trigonal NiAgPd2In2 in P3m1, -1% biaxial strain in the (11-20) plane | r²SCAN | V/N 16.0 Å^3/atom
rhombohedral Ga5N2PSb2 in R3m | PET-OMat-S (machine-learned potential) | V/N 20.0 Å^3/atom
tetragonal Pd5CuIn4 in P4/mmm | r²SCAN | V/N 16.6 Å^3/atom
orthorhombic PdNi3B2 in Fmm2, +1% uniaxial strain along [100] | MACE-MPA-0 (machine-learned potential) | V/N 9.7 Å^3/atom
orthorhombic TiTaMo5 in Fmm2 | HSE06 | V/N 15.8 Å^3/atom
dehydroxylated pyrophyllite (Al2Si4O11) | SevenNet-l3i5+D3(BJ) (machine-learned potential) | V/N 13.1 Å^3/atom; vs lab value: volume = 13.02 Å³/atom (diffraction)
BaSrTiRuO6 in F-43m, +1.5% uniaxial strain along [111] | r²SCAN | V/N 12.5 Å^3/atom
tetragonal V4CrIr5 in P4/mmm | r²SCAN | V/N 13.5 Å^3/atom